DFT results

GaN6Sc4Y in C2, #5 was studied in DFT-PBE, where its computed energy gap equals 0.53 eV.

Within HSEsol, a (11-20) thin film of lithium gallium telluride (LiGaTe2) (approximately 11 Å thick, indexed in the unit cell of the ordered structure) is found to have a computed energy gap of 1.35 eV.

A (001)-oriented surface of B3V2 in Cmcm, #63 (10.4-Å-thick slab) was studied in DFT-r2SCAN, where its computed energy gap equals 0.00 eV.

A (100)-oriented surface of monoclinic GaInO3 in C2/m, #12 (19.1-Å-thick slab) was studied in PBE0@PBE, where its computed energy gap equals 4.10 eV. As measured, bulk GaInO3 (β-Ga2O3 type, C2/m) has a band gap of 3.3 eV (approximate).

A (11-20)-oriented surface of Br3Cs2Na in P-3m1, #164 (4.7-Å-thick slab) was studied in DFT-PBEsol, where its computed energy gap equals 4.14 eV.

Within DFT-PBEsol, a (11-20)-oriented surface of ordered Mg0.25Zn0.75O in P3m1, #156 (6.5-Å-thick slab) is found to have a computed energy gap of 1.80 eV. Experimentally, Mg0.25Zn0.75O (alloy, wurtzite, P63mc) has a band gap of 3.8 eV (film, 300 K, optical absorption).

A (10-10)-oriented surface of C2GaNb in P63mc, #186 (5.9-Å-thick slab) was studied in HSE06@PBE, where its computed energy gap equals 0.58 eV.

Within HSE06@PBE, Ge3Si3P4As2 in Cm is found to have a computed energy gap of 0.82 eV.

ordered AlSb0.2P0.6As0.2 in P1, #1 was studied in HSE06@PBE, where its computed energy gap equals 2.02 eV.

Ca2F6Pb in P-3m1, #164 was studied in PBE0@PBE, where its computed energy gap equals 6.89 eV.

Within DFT (LDA), a sheet of 3R-MoS2 in R3m (5 layers) is found to have a computed energy gap of 0.76 eV.

Within B3LYP, ordered Cs0.5Rb0.5Cl in P4/mmm, #123 is found to have a computed energy gap of 6.76 eV.

A (110)-oriented surface of double perovskite BYNO (6.0-Å-thick slab) was studied in HSE06@PBE, where its computed energy gap equals 3.67 eV. Measurements on bulk Ba2YNbO6 (Fm-3m) find a band gap of 3.8 eV (powder, diffuse reflectance).

A (110)-oriented surface of rock-salt lithium chloride (5.4-Å-thick slab) was studied in DFT-HSE06, where its computed energy gap equals 5.73 eV. As measured, bulk LiCl (Fm-3m) has a band gap of 9.5 eV (approximate, exciton absorption not clearly separated, optical absorption).

LiZn in Fd-3m, #227 was studied in rSCAN, where its computed energy gap equals 0.00 eV.

The (11-20) surface of CdZnTe2 in P3m1 (4.5 Å film) was studied in DFT-PBE, where its computed energy gap equals 2.41 eV.